rVV10 gives C₂₃H₆F₁₀O₂S₂ (P-1, #2) a volume of 11.3 Å³/atom. When C23H6F10O2S2 (P-1) is measured, the volume is 12.06 Å³/atom (293 K, diffraction).